Task: estimate the DFT-r2SCAN result for cubic strontium zirconium oxide.
Answer: lowest ω_opt(Γ) (< 0 if imaginary) -63.01 1/cm

Q: What does PW91 give for NbFeCaSrO6 (space group No. 216) (remark: doubtful: it includes the strain energy of another functional's geometry)?
A: The E_f is -2.53 eV/atom.

Task: estimate the WC result for a freestanding sheet of WPCl.
Answer: calculated Eg 0.84 eV

Task: estimate the DFT (LDA) result for a freestanding sheet of Nb2PdTe6 (both in-plane lattice constants changed by +1.5%).
Answer: E_vac − EF 5.06 eV

Q: What does PET-OMat-S (machine-learned potential) give for CrNbTiN3 (space group No. 164) (P-3m1 ordering, 33% unlike pairs)?
A: The polycrystalline shear wave velocity is 4.244 km s⁻¹ and the θD^el is 660.3 K.

Task: estimate the GW (G0W0 from PBE) result for SrBa2O3 (space group No. 164) (at 3 gigapascals).
Answer: calculated Eg^dir 3.691 eV

Q: What does DFT-PBE give for Fe2NbTa3C (space group No. 227)?
A: The magnetization M is 0.45 μB/atom.

Q: What does DFT (LDA) give for VTi2MoSi8 (space group P4/mmm)?
A: The V/N is 13.2 Å3/atom.

Q: What does DFT-PBE give for AlInSb2 (space group No. 160) (ε_[0001] = -3%, uniaxial)?
A: The electron effective mass m* is 0.03 m_e.

Q: What does DFT-PBEsol give for SnHfSi2O8 (space group No. 3) (remark: doubtful: it includes the strain energy of another functional's geometry)?
A: The E_f is -2.51 eV/atom.

Q: What does mBJ give for ZnGeN2 (space group R3m) (remark: doubtful: so small a gap may close between the k-points)?
A: The calculated Eg is 0.05 eV.
In experiments on ZnGeN2 (Pna21), the band gap is 3.2 eV (powder, diffuse reflectance at room temperature).

Task: estimate the GW (G0W0 from PBE) result for hafnium dioxide (HfO2) (space group No. 137).
Answer: calculated Eg 6.17 eV
When HfO2 (phase not stated) is measured, the band gap is 5.8 eV (approximate).